First-principles data

When Ge4 Hf1 Pd6 in #187 is calculated with HSE06, the calculated band gap is 0.0 eV.

We ran PBEsol on a Fe_In center in CsCl-type RhIn in #221 (on 1 of 16 sublattice sites) and found that its density of states within about 0.4 eV of the Fermi level is 0.546 states/eV per atom, its spin polarisation near the Fermi level is -14.21 %, its net spin moment of the cell is 3.816 μB and its largest spin moment on one atom is 3.245 μB.

When a Cd_Bi center (site 2 of 3) in nevskite (bismuth monoselenide) (on 1 of 18 sublattice sites) is calculated with r2SCAN+D4 (remark: doubtful), the substitution energy is -0.4 eV.

When a Mo_V center in Rh6 V1 Zr1 in #123 (on 1 of 4 sublattice sites) is calculated with PET-OMat-S (machine-learned potential), the substitution energy is 0.5 eV.

We ran LDA on Ag1 P1 Ru1 Sr1(100) in #129 (4.0 Å slab) and found that its density of states within about 0.2 eV of the Fermi level is 0.558 states/eV per atom.

When a neutral N vacancy (site 3 of 4) in InAlN2 in Pmn21 (32-atom cell, from the pure elements) is calculated with r2SCAN+D4, the formation energy is 4.8 eV.

We ran HSE06+D3(BJ) on a 2D sheet of Hf2 Te6 V1 in #12 (number of layers: 1) (remark: doubtful: it includes the strain energy of another functional's geometry) and found that its formation energy is -0.6 eV per atom.

We ran HSE06 on Cd1 O3 V1 in #62 and found that its lattice constant a is 14.33 Å, its lattice constant b is 3.566 Å, its lattice constant c is 5.285 Å, its density is 5.197 g/cm³, its mean distance to the nearest neighbour is 1.868 Å and its shortest distance between two atoms is 1.651 Å. In the lab, it shows a = 14.301, b = 3.598, c = 5.204 Å (diffraction, on the paper's own axes).

We ran r2SCAN+rVV10 on Cu1 Ga4 Ni2 Y1(11-20) in #166 (4.1 Å slab) and found that its surface energy is 1.5 J/m².

When B4 Co4 La1(001) in #86 (3.8 Å slab) is calculated with MS-PBEl (remark: doubtful: it includes the strain energy of another functional's geometry), the surface energy is 2.6 J/m².

When ordered Cd₀.₂Zn₀.₈S₀.₄Se₀.₆ in #44 is calculated with PET-OMat-S (machine-learned potential), the shear modulus (Hill average) is 25.94 GPa, the Young's modulus (Hill average) is 67.63 GPa, the Poisson's ratio (Hill average) is 0.303, the longitudinal speed of sound in a polycrystal is 4.377 km/s, the transverse speed of sound in a polycrystal is 2.325 km/s and the elastic Debye temperature is 270.6 K.

When At6 Rb2 Te1 in #87 is calculated with PBEsol, the elastic constant C33 is 22.58 GPa, the elastic constant C44 is 3.00 GPa, the Poisson's ratio (Hill average) is 0.363, the longitudinal speed of sound in a polycrystal is 1.736 km/s, the transverse speed of sound in a polycrystal is 0.805 km/s and the elastic Debye temperature is 76.23 K.

We ran PBEsol on LaVO₃ (lanthanum vanadium trioxide) in #167 (remark: not the ground state) and found that its lattice constant a is 5.530 Å and its lattice constant c is 13.22 Å.

We ran HSE06 on a neutral H interstitial in BaMnAs2O8 in C2/m (36-atom cell, from the pure elements) (remark: not the ground state) and found that its formation energy is -1.1 eV.

We ran TM on Bi1 Sb1 Sn2 Te5(010) in #8 (12.4 Å slab) and found that its electron affinity is 3.9 eV.

We ran PET-OMAD-S (machine-learned potential) on ordered NbW₀.₂Mo₀.₈ in #123 and found that its bulk modulus is 205 GPa.

When a Br_Se center (site 2 of 3) in a sheet of Ni1 Se6 Ta2 (on 1 of 18 sublattice sites) is calculated with r2SCAN+SOC, the density of states within about 0.4 eV of the Fermi level is 0.201 states/eV per atom.

When Au1 Hf1 N1(100) in #139 (3.9 Å slab) is calculated with HSE06 (remark: doubtful: this k-mesh is coarse for a metal), the electron affinity is 3.8 eV.

When In substituting for Zn in Pd7ZnSb2As2 in C2/m (1 in 4) is calculated with PET-OMat-S (machine-learned potential), the substitution energy is -0.4 eV.

When C1 Hf2 N2 V1 in #156 is calculated with MACE-MPA-0 (machine-learned potential), the elastic constant C44 is 140.2 GPa, the Poisson's ratio (Hill average) is 0.272, the longitudinal speed of sound in a polycrystal is 6.281 km/s, the transverse speed of sound in a polycrystal is 3.513 km/s and the elastic Debye temperature is 524.3 K.

We ran SevenNet-0 (machine-learned potential) on a V_S⁰ center in a sheet of Al1 Cl1 S1 (vs. pure elements, 36 atoms/cell) and found that its formation energy is 3.9 eV.

When Co1 Ga1 Ru1 V1(110) in #216 (6.2 Å slab) is calculated with PBEsol, the surface energy is 2.2 J/m².

When As1 S6 Sb1 Sc2 in #6 is calculated with LDA, the bulk modulus is 43 GPa.

We ran PBEsol on ordered Nb₂Te₂.₅S₀.₅ in #8 and found that its volume is 24 Å³ per atom.

When a Cd_Si center in pyrochlore-type indium pyrosilicate (on 1 of 8 sublattice sites) is calculated with HSE06, the calculated widest gap near the Fermi level is 2.317 eV, the calculated gap between filled and empty levels is 0.926 eV, the net spin moment of the cell is 2 μB and the largest spin moment on one atom is 0.246 μB.

When As1 Ru1 Se1(001) in #14 (8.5 Å slab) is calculated with LDA, the work function is 5.1 eV.

We ran r2SCAN+SOC on A15 V3Ge in Pm-3n and found that its density of states within about 0.4 eV of the Fermi level is 1.196 states/eV per atom.

When Pt1 Ta1 in #129 is calculated with EAM (force field) (remark: doubtful: it relaxed to a cell whose proportions differ from the given one's by over 8%), the volume is 17 Å³ per atom.

We ran LAK on Ge2 Se1 Sn1 Te2(010) in #8 (8.4 Å slab) and found that its electron affinity is 3.9 eV.

We ran MGGAC on Ag2 Cu5 in #139 and found that its density of states within about 0.2 eV of the Fermi level is 0.281 states/eV per atom.

We ran r2SCAN+SOC on Bi substituting for Ge in wurtzite-stannite Cu2HgGeS4 in Pmn21 (1 in 4) (remark: doubtful: it includes the strain energy of another functional's geometry) and found that its substitution energy is 1.7 eV.

When Ga substituting for Si (site 2 of 3) in Ca2Ir3PtSi4 in C222 (1 in 12) is calculated with PET-OMat-S (machine-learned potential), the substitution energy is 0.5 eV.